1. NaLiTa$_{2}$O$_{6}$ (space group R3), neutral tantalum antisite on the lithium site, 40-atom cell: DFT (PBE) (remark: doubtful: the moment doesn't fit the electron count, so bands are partly filled on this k-mesh) calculated widest gap near the Fermi level 2.692 eV, calculated gap between filled and empty levels 0.000 eV
2. Al$_{2}$AsSb (space group P$\bar{4}$m2), tin on the arsenic site, 1 in 8: DFT (PBEsol) calculated widest gap near the Fermi level 0.450 eV, calculated gap between filled and empty levels 0.000 eV
3. Mg$_{2}$CdZnTe$_{4}$ (space group P1), neutral magnesium antisite on the zinc site (site 2 of 2), 32-atom cell: HSE06@PBE calculated widest gap near the Fermi level 2.296 eV, calculated gap between filled and empty levels 2.296 eV
4. LiInO$_{2}$ (space group R$\bar{3}$m): HSE06@PBE calculated widest gap near the Fermi level 3.888 eV, calculated gap between filled and empty levels 3.888 eV [measured: LiInO2 (tetragonal, I41/amd): band gap 4.0 eV (powder, UV-vis diffuse reflectance)]
5. Al$_{3}$InN$_{4}$ (space group P$\bar{4}$3m), neutral aluminum antisite on the indium site, 32-atom cell: DFT-LDA calculated widest gap near the Fermi level 2.721 eV, calculated gap between filled and empty levels 2.721 eV
6. BP (space group R3m), oxygen on the phosphorus site, 1 in 25: PBE0 (remark: doubtful) calculated widest gap near the Fermi level 1.000 eV, calculated gap between filled and empty levels 1.000 eV [measured: undoped BP (F-43m): band gap 2.0 eV (300 K)]
7. Al4AsP3 (space group P-43m), neutral Al-on-P antisite, 32-atom cell: r2SCAN meta-GGA (remark: doubtful) calculated widest gap near the Fermi level 0.383 eV
8. InCu$_{7}$O$_{4}$ (space group P2/m), fluorine on the oxygen site (4-fold site), 1 in 8: DFT (PBE) calculated widest gap near the Fermi level 0.305 eV, calculated gap between filled and empty levels 0.000 eV